Simulation summary

CO2 (R-3c)
functional: rev-vdW-DF2
volume per atom: 14 A^3/atom
experiment: CO2 (Pa-3): volume 14.82 Å³/atom (150 K, diffraction)

Co2PtPd (P4/mmm)
functional: PBEsol
stiffness matrix element C12: 193.8 GPa
stiffness matrix element C13: 178.8 GPa
stiffness matrix element C33: 325.8 GPa
stiffness matrix element C44: 146.2 GPa
maximum local spin moment: 1.887 Bohr magnetons
Poisson's ratio (Voigt–Reuss–Hill average): 0.290